Computed values

With GGA-PBEsol, we obtain for Al2TaNbO8 [Pnc2] (+1.5% biaxial strain in the (100) plane, other dimensions held) a calculated band gap of 2.85 eV.

In experiments on unstrained NaI (Fm-3m), the volume is 33.90 Å³/atom (diffraction). With PBE+D3, we obtain for sodium iodide (NaI) [Fm-3m, #225] (uniaxial [111] strain of -3%) a V/N of 32.6 Å³/atom.

Calculations on yttrium indium nitride (Y4InN5) [R-3m, #166] with GGA-PBEsol yield a K0 of 172 GPa.

With GGA-PBE, we obtain for W2MoO9 [Cmmm] an a of 7.444 Å, a length of lattice vector b of 12.87 Å, a lattice parameter c of 3.823 Å, a density ρ of 5.508 g/cm3 and an average nearest-neighbour interatomic distance of 1.912 Å.